Calculated properties

| Crystal | Space group | System | Theory | Remark | Result | observed |
|---|---|---|---|---|---|---|
| Mg3Cu4Al | P4/mmm | - | HSE | doubtful: it includes the strain energy of another functional's geometry | ΔH_f -0.14 eV atom⁻¹ | - |
| Ag2HgSnS4 | I-42m | -1% uniaxial strain along [001] | MACE-MPA-0 (machine-learned potential) | without LO-TO splitting | top zone-centre optical mode 298 cm^-1 | - |
| YZn3Cu2 | Cmmm | - | LDA | - | density of states within about 0.2 eV of the Fermi energy 0.487 states/eV per atom | - |
| Ag2Zn3 | R-3m | - | HISS | - | calculated bandgap energy 0.00 eV | - |
| TaGe2 | Fddd | - | PET-MAD-S 1.6 (machine-learned potential) | - | V/N 15.9 Å^3/atom | TaGe2 (P6222): volume = 15.79 Å³/atom (diffraction) |
| B5Bi2As2Sb | R3m | +1% biaxial strain in the (0001) plane | B1WC | - | calculated minimum direct energy gap 1.136 eV | - |
| CaAl2C2 | P-3m1 | - | GGA-PBEsol | - | lowest optical-branch frequency at the BZ center (negative for an imaginary mode) 200.8 cm^-1; lattice thermal conductivity at 300 K, averaged over x, y and z 27.05 W/(m K); κ_L (⊥ c, 300 K) 31.56 W/(m K); lattice thermal conductivity parallel to c (300 K) 18.05 W/(m K); average κ_L at 300 K (isotopically pure) 27.79 W/(m K) | - |
| In4Ga2P3As3 | Pmm2 | - | PET-MAD-S 1.6 (machine-learned potential) | - | K_0 63 GPa | - |